Calculated properties

[LDA] Al2CO [P-6m2]: volume = 10.3 Å³ per atom
[PET-MAD-S 1.6 (machine-learned potential)] ordered Ba0.5Sr0.5ZrO3 [#123], (001) biaxial strain, ε = +1.5%: volume = 14.9 Å³ per atom
[PBEsol] ordered In0.5Al1.5O3 [#146], (0001) biaxial strain, ε = +2.4%: volume = 9.8 Å³ per atom
[SevenNet-l3i5+D3(BJ) (machine-learned potential)] C2SiN4 [#6]: volume = 7.4 Å³ per atom
[PET-MAD-S 1.6+D3(BJ) (machine-learned potential)] ordered Ga0.2Al0.8Sb [#44]: volume = 29.0 Å³ per atom
[PBE] In5P3As2 [I-4m2]: volume = 27.7 Å³ per atom
[PBEsol] B1 NaH, (001) biaxial strain, ε = -1%: volume = 13.6 Å³ per atom; vs lab value: unstrained NaH (Fm-3m): volume 14.53 Å³/atom (diffraction)
[PBE+U] ErGd2Zn9 [#166]: volume = 18.5 Å³ per atom
[r2SCAN] low cristobalite (SiO2): volume = 14.3 Å³ per atom; vs lab value: volume 14.11 Å³/atom (10 K, diffraction)
[MACE-MPA-0 (machine-learned potential)] Co2Cu [#164], (0001) biaxial strain, ε = -2%: volume = 11.0 Å³ per atom
[PET-OMAD-S (machine-learned potential)] TaNb2N3 [#164]: volume = 10.5 Å³ per atom
[Stillinger-Weber (force field)] ordered Cd0.5Zn0.5Se0.5Te0.5 [#160], (0001) biaxial strain, ε = +0.8%: volume = 28.4 Å³ per atom
[r2SCAN] AcN [P63mc]: volume = 25.0 Å³ per atom
[LDA] zinc-blende CdS [F-43m]: volume = 23.7 Å³ per atom; vs lab value: volume 24.81 Å³/atom (diffraction)
[MACE-MPA-0+D3(BJ) (machine-learned potential)] ordered Sn1.5Ge0.5SiN4 [#44]: volume = 11.0 Å³ per atom
[PBEsol] B11 TiAg [#129], +1.5% uniaxial strain parallel to [100]: volume = 16.7 Å³ per atom; vs lab value: unstrained TiAg (P4/mmm): volume 17.17 Å³/atom (diffraction)